First-principles data

MACE-MPA-0 (machine-learned potential) gives rhombohedral Cu4RbP3 (space group R-3m, no. 166) an average volume per atom of 18.5 Å³ per atom.

LDA predicts that cubic Pt2YCa (space group Fm-3m, no. 225) has a density of states within about 0.2 eV of the Fermi energy of 0.406 states/eV per atom and an average vF of 8.453 10⁵ m/s.

r2SCAN+rVV10 gives 3R-TaS2 an average volume per atom of 19.6 Å³ per atom. In experiments on TaS2 (Fmm2), the volume is 35.06 Å³/atom (diffraction).

DD-RSH-CAM predicts that triclinic ScPOTeSe2 (space group P1, no. 1) has a calculated band gap of 1.96 eV.